Simulation summary

PET-OMAD-S+D3(BJ) (machine-learned potential) predicts that In$_{2}$Al$_{3}$P$_{5}$ (space group Imm2, orthorhombic) (+2% equibiaxial strain in (100), other strain components zero) has a strain energy of 9.785 meV/atom and an average in-plane normal stress (+ tensile, − compressive) of 3.485 GPa. DFT (PBE) gives InGa$_{2}$AlO$_{6}$ (space group R3, rhombohedral) (biaxially strained by -1% in the (0001) plane) a volume of 10.3 Å^3/atom. PBE+D3(BJ) predicts that CdI2-type magnesium dibromide (+1% equibiaxial strain in (0001), other strain components zero) (remark: without LO-TO splitting) has a highest optical phonon frequency at Γ of 296 cm-1. SevenNet-l3i5 (machine-learned potential) gives HfZrS3O (space group Amm2) an enthalpy of formation of -1.87 eV/atom. DFT (PBEsol) predicts that dibismuth tritelluride (space group C2/c, monoclinic) has a density of 8.044 g/cm^3, an avg. NN distance r$_{NN}$ of 2.990 Å, a unit cell dimension a of 11.38 Å, a b-axis lattice constant of 7.886 Å, a c of 7.756 Å and a β (conventional cell) of 108.2 deg. Measurements on Bi2Te3 (R-3m) find a density of 7.73 g/cm³ (298 K). DFT (PBEsol) predicts that BeB$_{12}$C$_{2}$ (space group R$\bar{3}$m, rhombohedral) has an enthalpy of formation of -0.03 eV/atom. DFT (PBEsol) gives TaZr$_{2}$C$_{3}$ (space group I4/mmm, tetragonal) an enthalpy of formation of -0.86 eV/atom. rev-vdW-DF2 gives HfSSe (space group P2/m, monoclinic) (+1% [001] uniaxial strain) a volume of 23.8 Å^3/atom. DFT (PBE) gives InAlPSb (space group R3m) a volume of 28.0 Å^3/atom. PBE+D3(BJ) gives TaWSe$_{4}$ (space group C2/m, monoclinic) (remark: doubtful) an electronic density of states near the Fermi level (within about 0.4 eV) of 0.449 states/eV per atom. DFT (r2SCAN) predicts that hafnium metal (space group Fm$\bar{3}$m, cubic) has a volume of 22.6 Å^3/atom. In the lab, Hf (P63/mmc) shows a volume of 22.35 Å³/atom (diffraction). DFT-LDA gives monoclinic Cr$_{3}$Se$_{4}$ (+1.6% [010] uniaxial strain) a calculated bandgap of 0.00 eV. DFT (PBE) predicts that PdCo$_{5}$ (space group P$\bar{6}$m2, hexagonal) (biaxially strained by +1.2% in the (11$\bar{2}$0) plane) has an out-of-plane strain normal to (11$\bar{2}$0) of -0.941 %. DFT-LDA gives WMoGeSi$_{3}$ (space group Amm2, orthorhombic) (remark: doubtful) an electronic density of states near the Fermi level (within about 0.2 eV) of 0.117 states/eV per atom. DFT (PBE) predicts that NbZrSnO6 (space group P3m1) has an enthalpy of formation of -2.40 eV/atom. MACE-MPA-0 (machine-learned potential) gives Ta2CS (space group Amm2) (+0.8% biaxial strain in the (001) plane) a strain energy of 1.121 meV/atom and an average in-plane normal stress (+ tensile, − compressive) of 1.551 GPa. Tersoff (force field) gives α-beryllium monoxide (biaxially strained by +2.4% in the (0001) plane) a volume of 7.7 Å^3/atom. When unstrained BeO (P63mc) is measured, the volume is 6.90 Å³/atom (diffraction). DFT (PBEsol) predicts that Ge4Si (space group Imma) (+3% biaxial strain in the (001) plane) has a distance from Si to its farthest first-shell neighbor of 2.444 Å and an out-of-plane strain normal to (001) of -2.397 %. PET-OMat-S (machine-learned potential) predicts that Fe$_{5}$Co$_{4}$Pd (space group P4/m, tetragonal) has a single-crystal elastic constant C44 of 105.3 GPa, a Poisson's ratio (Voigt–Reuss–Hill average) of 0.365, a speed of sound (longitudinal, polycrystalline) of 5.283 km/s, a polycrystalline transverse sound velocity of 2.433 km/s and a Debye temperature from elastic wave velocities of 356.5 K. DFT (PBE) gives MgPt$_{2}$In$_{3}$ (space group R3m, rhombohedral) an enthalpy of formation of -0.54 eV/atom. DFT (r2SCAN) gives Ti$_{3}$Ta$_{3}$C$_{4}$Si$_{2}$ (space group P3m1, trigonal) an electronic density of states near the Fermi level (within about 0.4 eV) of 0.347 states/eV per atom. DFT-LDA gives pre-perovskite PbTiO3 (space group I4/m) a volume of 13.9 Å^3/atom. As measured, PbTiO3 (I4/m) has a volume of 14.65 Å³/atom (293 K, diffraction). DFT (PBE) gives Si$_{5}$C$_{4}$Ge (space group I$\bar{4}$, tetragonal) (biaxially strained by +1% in the (001) plane) a lowest q = 0 optical phonon frequency ν$_{opt}$ (minus sign if imaginary) of 218.1 cm-1. EAM (force field) predicts that Ti$_{2}$WAl$_{9}$ (space group P4/mmm, tetragonal) has a single-crystal elastic constant C44 of 35.31 GPa. DFT (PBE) predicts that KO$_{3}$Cl (space group Pnma, orthorhombic) (remark: doubtful) has an orientationally averaged effective hole mass (harmonic average) of 7.466 m_e. DFT (PBEsol) gives ZnPbS$_{2}$ (space group Pmmn, orthorhombic) a lowest q = 0 optical phonon frequency ν$_{opt}$ (minus sign if imaginary) of -143.8 cm-1. DFT (PBE) gives delafossite PrCuO$_{2}$ (-1% [1$\bar{1}$00] uniaxial strain) a volume of 17.3 Å^3/atom. Experimentally, unstrained PrCuO2 (R-3m) has a volume of 17.34 Å³/atom (diffraction). DFT (PBE) predicts that tetragonal potassium metaniobate (-2.4% equibiaxial strain in (001), other strain components zero) has a strain energy of 21.88 meV/atom and an average in-plane normal stress (+ tensile, − compressive) of -11.04 GPa. PET-OMAD-S (machine-learned potential) predicts that InGaAsSb (space group Pm, monoclinic) has an enthalpy of formation of -0.15 eV/atom. HSE06+D3(BJ) predicts that CdHgS2 (space group F-43m) has a calculated bandgap of 1.20 eV. PW91 predicts that PtPd$_{2}$NiSi$_{4}$ (space group P4mm, tetragonal) (biaxially strained by -1.2% in the (001) plane) has a calculated bandgap of 0.00 eV. DFT-LDA predicts that cubic GeTe (space group Fm-3m) has an enthalpy of formation of -0.06 eV/atom. When GeTe (R3m) is measured, the formation enthalpy is -49.5 kJ/mol (powder, 298 K).